Calculated properties

In experiments on BAs (zinc blende, F-43m), the smallest direct gap is 4.12 eV (300 K, spectroscopic ellipsometry). BAs in P-6m2 was studied in rev-vdW-DF2, where its calculated smallest direct gap equals 0.747 eV.
Within PW91, a substitutional iron impurity at the platinum site (next to 4 Co, 4 Ni and 4 Pt) in MnCoPt3Ni3 in P4mm (16.7% Fe-doped) is found to have a density of states within about 0.4 eV of the Fermi level of 1.069 states/eV per atom, a spin polarisation near the Fermi level of -35.57 %, a net spin moment of the cell of 18.47 μB and a largest spin moment on one atom of 3.372 μB.
Within MACE-MPA-0 (machine-learned potential), GeHfSiO6 in P2 is found to have a highest zone-centre vibration of the computed cell of 997.0 cm⁻¹.
In experiments on PdSe2 (puckered pentagonal layered, Pbca), the work function is 4.88 eV (film, 20 layers, Kelvin probe force microscopy). Within DFT-PBEsol, a (001)-oriented pyrite-type PdSe2 surface (9.4 Å slab) is found to have a work function of 4.92 eV.
Within MACE-MPA-0 (machine-learned potential), Ni4AuCuSn2 in R-3m is found to have a bulk modulus of 154 GPa.
Within DFT-PBEsol, a substitutional cadmium impurity at the aluminum site in delafossite CuAlO2 in R-3m (substitution level 1/7) is found to have a substitution energy of 6.40 eV.
Within DFT (r2SCAN), a neutral Sc-on-Ti antisite in ScTiH4 in R-3m (24-atom cell) is found to have a density of states within about 0.4 eV of the Fermi level of 0.245 states/eV per atom.
A neutral antimony vacancy (site 1 of 4) in Sb4Se3Te3 in P1 (pure-element reservoirs, 30-atom supercell) was studied in PET-OMAD-S+D3(BJ) (machine-learned potential), where its formation energy equals 1.25 eV.
A substitutional oxygen impurity at the nitrogen site (site 1 of 3) in Al4N3P in Pm (ε_biaxial = +1.5%, strain plane (001) in the ordered-cell basis, doping level 1/12) was studied in MACE-MPA-0 (machine-learned potential), where its substitution energy equals -1.87 eV.
Experiment gives bulk HfO2 (phase not stated) a band gap of 5.9 eV. The (100) surface of HfO2 in Pca21 (5.2 Å film) was studied in HSE06@PBE, where its calculated band gap equals 5.92 eV.
A two-dimensional structure of WMoVS6 in Cm (layer number N = 1) was studied in vdW-DF-cx, where its cleavage energy equals 0.53 J/m2.
In experiments on Ga2O3 (C2/m), the smallest direct gap is 4.9 eV (β, ARPES). beta-Ga2O3 in C2/m was studied in GLLB-SC, where its calculated smallest direct gap equals 4.559 eV.
GeSi2C2Sn in P3m1 was studied in DFT-PBE (remark: doubtful: it includes the strain energy of another functional's geometry), where its formation energy equals 0.50 eV/atom.
Within PET-OMat-S (machine-learned potential), a neutral molybdenum-on-tungsten antisite in WMoS2Te2 in P3m1 (pure-element reservoirs, 24-atom supercell) (remark: doubtful: it includes the strain energy of another functional's geometry) is found to have a formation energy of -0.42 eV.
L12-ordered Au3Ag was studied in DFT-PBEsol, where its formation energy equals -0.05 eV/atom.
A two-dimensional structure of ZnWO4 in C2/c (layer number N = 1) was studied in HSE06@PBE, where its calculated band gap equals 5.47 eV.